Calculated properties

According to LDA+U, ZrTi3O8 (C222) (-1.5% biaxial strain in the (010) plane) has an average volume per atom of 12.0 Å³/atom.
According to GGA-PBEsol, AgCrS2 (R3m) (+1% biaxial strain parallel to (0001)) has a lowest zone-center optical phonon frequency (negative if imaginary) of 43.16 cm^-1.
According to MACE-MPA-0+D3(BJ) (machine-learned potential), ZnTeO4 (F-43m) has a bulk modulus of 53 GPa.
According to AM05, Ta8C5 (R-3m) (remark: doubtful: it includes the strain energy of another functional's geometry) has a heat of formation of -0.64 eV atom⁻¹.
At the GGA-PBE level, Ge5Si9 (C2) (+0.8% biaxial strain parallel to (001)) shows an effective mass of electrons of 0.28 m_e.
According to PET-MAD-S 1.6 (machine-learned potential), CdHg4S5 (R3m) (remark: without LO-TO splitting) has a highest phonon wavenumber at q = 0 (without LO–TO splitting) of 282 cm^-1.
According to GGA-PBEsol, GeSiO4 (P321) (remark: doubtful) has a unit cell dimension c of 8.977 Å and a mean nearest-neighbour distance of 1.678 Å.
At the GGA-PBEsol level, ZnGa2SiO6 (P4/mmm) (with the lattice vectors of ZnIn2SiO6) shows a theoretical band gap of 0.00 eV.
According to MACE-MPA-0 (machine-learned potential), Al2NiCu (Fm-3m) has an average volume per atom of 12.5 Å³/atom.
At the r2SCAN+D3(BJ) level, In2Te3 (R-3m) (under 4.5 GPa pressure) shows a DOS within ~0.2 eV of EF of 0.215 states/eV per atom.
At the rSCAN level, alpha-Ta5Si3 (+2.4% biaxial strain parallel to (001)) shows a theoretical band gap of 0.00 eV. In the lab, unstrained Ta5Si3 (I4/mcm) shows a band gap of 0 eV (metallic, no gap).
According to PET-OMAD-S (machine-learned potential), NbWAsP3 (Cm) (remark: without LO-TO splitting) has a highest phonon wavenumber at q = 0 (without LO–TO splitting) of 415 cm^-1.
According to GGA-PBE, Cr2HF (P-4m2) (remark: not the ground state) has a DOS within ~0.2 eV of EF of 1.122 states/eV per atom, an average Fermi velocity of 1.518 10⁵ m/s, a spin polarization ratio near the Fermi energy of 64.63 % and a largest on-site spin moment of 2.462 Bohr magnetons.
At the r2SCAN+rVV10 level, HfMoN2 (P-3m1) (remark: doubtful) shows a DOS within ~0.2 eV of EF of 0.244 states/eV per atom.
According to HSE, ScGe2SbTe5 (P3m1) (under 1 GPa pressure) (remark: doubtful: the step to a band edge, which was taken from another method's bands, may not hold here) has a theoretical band gap of 0.56 eV.
According to r²SCAN, Ta2O5 (Pmmn) (under uniaxial strain of -2.25% in the [010] direction) has an effective mass of electrons of 0.51 m_e.
According to RPBE, K2OsBr6 (Fm-3m) has a DOS within ~0.2 eV of EF of 0.530 states/eV per atom, a spin polarization ratio near the Fermi energy of -98.83 % and a largest on-site spin moment of 1.313 Bohr magnetons.
According to LAK, NdFeO3 (Pm-3m) (under 15 GPa pressure) (remark: not the ground state) has a DOS within ~0.2 eV of EF of 1.266 states/eV per atom, a spin polarization ratio near the Fermi energy of 72.36 % and a largest on-site spin moment of 3.230 Bohr magnetons. In the lab, NdFeO3 (Pnma) at ambient pressure shows an ordered moment of 4.57 μB (for Fe, 43 K, neutron powder diffraction).
According to LAK, InMnF3 (R3m) (remark: doubtful) has a hole effective mass mh* harmonically averaged over directions of 1.450 m_e.
According to HSE, MnFeO3 (R3c) (remark: not the ground state) has a largest on-site spin moment of 4.183 Bohr magnetons.
At the GGA-PBEsol level, HfTiO4 (C2/m) (+4.5% biaxial strain parallel to (001)) shows a distance from titanium to the furthest atom in its first coordination sphere of 2.087 Å and a strain component in the direction normal to (001) of -2.347 %.
At the GGA-PBE level, WVSi2 (Pmm2) (+1.2% biaxial strain parallel to (010)) shows a unit cell dimension a of 3.080 Å, a lattice constant b of 3.692 Å, a unit cell dimension c of 5.022 Å, a density of 8.460 g/cm3, a mean nearest-neighbour distance of 2.508 Å and a min. V–1NN distance of 2.486 Å.
According to optB88-vdW, Ti2SSe3 (P3m1) has an average volume per atom of 22.1 Å³/atom.
According to DFT-LDA, In5GaN6 (P31m) (+3% uniaxial strain along [1-100], other dimensions held) (remark: doubtful) has an E_strain of 9.099 meV/atom.
According to GGA-PBEsol, pyrite-type OsS2 has a density of 9.577 g/cm3, a mean nearest-neighbour distance of 2.280 Å, a unit cell dimension a of 5.608 Å and a ⟨dNN⟩ (Os site, 6-fold coordination) of 2.342 Å. Experiment gives it a density of 9.47 g/cm³ (cubic) and a = 5.64 Å (C2 pyrite).
According to GGA-PBE, ScMgGe (P63/mmc) has an average volume per atom of 19.2 Å³/atom.
At the HSE level, Ag6MnO4 (P63mc) shows a theoretical band gap of 0.00 eV.
At the PET-OMat-S (machine-learned potential) level, LaNiLi (P-62m) shows an average volume per atom of 20.4 Å³/atom.
According to r2SCAN+rVV10, HfOS (P213) has a hole effective mass mh* harmonically averaged over directions of 0.607 m_e.
According to DFT-LDA, a two-dimensional crystal of GeSSe has a heat of formation of -0.20 eV atom⁻¹.
At the PET-MAD-S 1.6 (machine-learned potential) level, PdNiSi2 (P21/m) (+1.5% biaxial strain parallel to (001)) shows an E_strain of -11.37 meV/atom and a mean in-plane stress (negative in compression) of 3.669 GPa.
According to GGA-PBEsol, KGaHg2 (F-43m) has a density of 8.580 g/cm3, a mean nearest-neighbour distance of 3.177 Å, a unit cell dimension a of 7.336 Å and a ⟨dNN⟩ (Hg site, 8-fold coordination) of 3.177 Å.